DFT results

| formula | symmetry | case | functional | remark | IP [eV] | lab value |
|---|---|---|---|---|---|---|
| K2PtC2 | - | (11-20)-oriented slab, approximately 10 Å thick, indexed in the unit cell of the ordered structure | HSE06@PBE | - | 3.0 | - |
| SbVC2 | R3m | sheet, 1 layer | DFT (LDA) | doubtful | 6.3 | - |
| ZrPtGe(110) surface | #216 | slab thickness = 8.7 Å | WC | - | 3.6 | - |
| GeSiO4(110) surface | #20 | slab thickness = 15.0 Å | HSE06@PBE | - | 9.7 | - |
| zinc(II) sulfide (ZnS) | - | (10-10)-oriented slab, thickness t ≈ 13 Å | HSE06@PBE | - | 6.8 | - |
| Sn4S3Se5 | Pm | sheet, 2 layers | r2SCAN+D3(BJ) | doubtful | 6.3 | - |
| baddeleyite-type NbNO | P21/c | (010) surface, 10.0 Å film | DFT-PBEsol | - | 3.1 | - |
| Mo3Se2S4 | #1 | isolated sheet, 1 ML | PBE+D2 | - | 5.6 | - |
| theta-aluminium oxide(001) surface | - | slab thickness = 10.9 Å | PBE+D3 | - | 6.6 | - |
| Ga2AlP3(100) surface | #119 | slab thickness = 3.9 Å | HSE06@PBE | - | 6.2 | - |
| KO4Cl | Pnma | (001) surface, 3.6 Å film | DFT-PBEsol | - | 7.3 | - |
| cubic BaCl2 | Fm-3m | (111) surface, 8.4 Å film | HSE06@PBE | - | 8.1 | - |
| clinoenstatite-type magnesium metagermanate(001) surface | - | slab thickness = 10.2 Å | DFT-PBEsol | - | 6.4 | - |
| wurtzite CdSe | P63mc | (10-10) surface, 15.2 Å film | DFT-PBEsol | - | 5.7 | CdSe (P63mc): ionisation energy 6.6 eV (photoemission threshold) |
| α-cristobalite SiO2 | P43212 | (100) surface, 7.5 Å film | DFT-PBEsol | - | 8.0 | SiO2 (amorphous): ionisation energy 9.4 eV |
| MgS | P63mc | (10-10) surface, 3.5 Å film | HSE06@PBE | - | 5.4 | - |
| ZnSe | - | (110) film, about 10 Å thick | DFT-PBEsol | - | 5.6 | - |
| indium(III) phosphide (InP) | - | (110)-oriented slab, about 12 Å thick, with nitrogen in place of the outermost phosphorus | DFT (LDA) | - | 4.9 | - |
| rhombohedral bismuth triselenide | #166 | isolated sheet, 1 ML | PBE0@PBE | - | 6.6 | - |
| CaGa2As2(11-20) surface | #166 | slab thickness = 8.1 Å | rev-vdW-DF2 | - | 3.9 | - |
| zinc-blende aluminium phosphide(110) surface | - | slab thickness = 15.5 Å | revPBE+D3(BJ) | - | 5.8 | - |
| Hf2Zr2Se3S5 | - | sheet | DFT (r2SCAN) | - | 6.3 | - |
| wurtzite indium(III) arsenide(10-10) surface | #186 | slab thickness = 14.9 Å | DFT-PBE | - | 4.8 | InAs (F-43m): ionisation energy 5.31 eV (photothreshold) |
| aluminum monoxycarbide (Al2CO) | #187 | (11-20)-oriented surface, slab thickness = 6.9 Å | DFT-PBE | - | 5.2 | - |